## B₂CS (I4̄2d)
HSE06, on the structure from r2SCAN, of the electrons alone, at long wavelengths results
index of refraction calculated with HSE06: 2.670
HSE06 birefringence: 0.107

## Ra3AsI3 (C2)
r2SCAN+rVV10 results
formation energy: -1.8 eV atom⁻¹

## Na2Ca2NCl3 (R-3m)
r2SCAN meta-GGA results
formation energy: -1.9 eV atom⁻¹

## Li₂Mn₄CdP₄ (P222)
r2SCAN meta-GGA results
mean atomic volume: 18 Å^3/atom

## NbReO₆ (P2₁/m)
HSE06 hybrid DFT results
calculated bandgap: 3.9 eV

## LaCo₂Ge₂ (I4/mmm)
DFT (PBE) results
shear modulus G: 57.4 GPa
Young's modulus: 146 GPa

## rock-salt ZrN (Fm3̄m)
DFT (PBE) results
mean atomic volume: 12 Å^3/atom
experiment: volume 11.99 Å³/atom (diffraction)

## Cu₄FeS₅ (I4̄)
DFT (PBE) results
ρ_calc: 4.42 g/cm³
energy relative to competing phases: 14 meV/atom
cohesive energy of the solid: 3.71 eV atom⁻¹
Fermi-level density of states: 0.51 per eV per atom

## CsCaBi (P4/nmm)
r2SCAN with spin-orbit coupling results
r²SCAN spin-splitting energy ΔE at the VBM: 0.000 meV
Rashba spin-orbit coupling strength at the top of the valence band in r2SCAN: 0.00 eV Å
r²SCAN spin-splitting energy ΔE at the CBM: 0.000 meV
αR (CBM, r2SCAN): 0.00 eV Å
valley splitting at the valence band maximum (r2SCAN): 0.000 meV

## Ba3V2O8 (R-3m)
r2SCAN meta-GGA results
ρ_calc: 5.16 g/cm³
energy relative to competing phases: -141 meV/atom
cohesive energy of the solid: 6.07 eV atom⁻¹
experiment: density 5.14 g/cm³

## Nb2O3I3 (C2)
the learned potential PET-MAD, at its own relaxed structure and not DFT's results
volume after relaxation with a machine learning potential: 26.44 Å^3/atom
E_f (MLIP energies, MLIP-relaxed geometries): -1.711 eV atom⁻¹
formation energy with respect to competing phases, with relaxations and energies from the same ML interatomic potential: 109 meV/atom

## ordered Hf₀.₅Zr₀.₅Fe₂ (F4̄3m)
r2SCAN meta-GGA results
maximum on-site magnetic moment: 2.49 μB
saturation magnetization: 0.96 T
magnitude of the spin polarization at the Fermi level: 6 %
ferromagnetic stabilization energy relative to the lowest competing magnetic order: 108 meV per magnetic atom